Computed values

1. KSrAsCl6 in P312: r²SCAN with spin–orbit coupling valence spin splitting 0.00 meV, conduction spin splitting 180 meV
2. melilite-type Eu2MnSi2O7: r²SCAN+U shear modulus 36.5 GPa, Young's modulus 96.7 GPa, Poisson ratio 0.32, density 5.15 g/cm³, hydrostatic bulk modulus 90.9 GPa, universal anisotropy index 0.16
3. NpF3 in P63/mmc: DFT (r2SCAN) sizes of spin moments (with spin-orbit coupling, Np) 3.38 μB, net spin moment (with spin-orbit coupling) 3.88 μB per formula unit
4. La2MoO6 in I-42m: hybrid DFT (HSE06) calculated band gap 5.01 eV [measured: band gap = 3.65 eV (powder, absorption edge from reflection spectrum)]
5. BaMn3As3 in P63/m: DFT (r2SCAN) mean Bader basin volume (Ba) 27.5 Å³, mean Bader basin volume (Mn) 12.7 Å³, mean Bader basin volume (As) 29.7 Å³
6. La8Zn2Ga in C2/m: DFT (r2SCAN) electrons per atom (filled shells, Ga 4s) 1.2, band centre from the Fermi level (filled shells, Ga 4s) -5.94 eV, electrons per atom (filled shells, Ga 4p) 2.1, band centre from the Fermi level (filled shells, Ga 4p) -1.46 eV
7. fluorcaphite (SrCa4(PO4)3F): DFT (r2SCAN) gap slope with pressure 65.8 meV/GPa, calculated gap slope with log volume -6.11 eV, calculated least direct gap slope with log volume -6.13 eV, hydrostatic bulk modulus 92.9 GPa
8. HfZr3P4 in P3m1: DFT (r2SCAN) nearest neighbours (Hf–P) 2.56 Å, nearest neighbours (Zr–P) 2.58 Å